| Formula | Space group | experimental value | Functional | Result |
|---|---|---|---|---|
| monoclinic NaMoP$_{2}$O$_{7}$ | P2$_{1}$/c | - | HSE06 | calculated E$_{g}$ 4.07 eV |
| hexagonal cadmium hydroxybromide | P6$_{3}$mc | - | r2SCAN + SOC | valence-band spin-splitting energy 0.00 meV; conduction-band spin splitting 0.00 meV; SOC-induced spin-splitting parameter α (conduction band) 0.13 eV Å |
| triclinic Ag$_{2}$AsCl$_{5}$ | P1 | - | r2SCAN+rVV10 shifted to the HSE06 gap | refractive index at 589 nm for light polarized at 44° to a 2.05; refractive index at 589 nm for light polarized at 47° to a 2.10; refractive index at 17° from [001] at a wavelength of 589 nm 2.20 |
| CsCl-type sodium hydride | - | NaH (Fm-3m): volume 14.53 Å³/atom (diffraction) | r2SCAN | volume per atom 12.6 Å³ per atom |
| orthorhombic FeScO$_{3}$ | Pnma | FeScO3 (R3c): Néel temperature 545 K | r2SCAN | T$_{N}$ 599 K; magnetic ordering temperature in the mean-field approximation 832 K; Curie–Weiss temperature -785 K; magnon band width 96 meV; highest magnon speed 33 km s⁻¹; smallest spin wave velocity 27 km s⁻¹ |
| rhombohedral K$_{2}$TiSi$_{3}$O$_{9}$ | R3 | - | r2SCAN | effective mass of holes in the a–b plane 7.8 m0; effective mass of holes in the c direction 11 m0 |
| monoclinic La$_{3}$Au$_{4}$Al$_{7}$ | C2/m | - | r2SCAN | small-sphere absorption in water over the 400–700 nm range 17 μm²/μm³; small-sphere absorption in water over the 700–1350 nm range 4.6 μm²/μm³ |
| orthorhombic SrCa$_{3}$Te$_{4}$ | Cmmm | - | r2SCAN+rVV10 shifted to the HSE06 gap | n$_{a}$(589 nm) 2.59; RI at 589 nm (along b) 2.59; n$_{c}$(589 nm) 2.58 |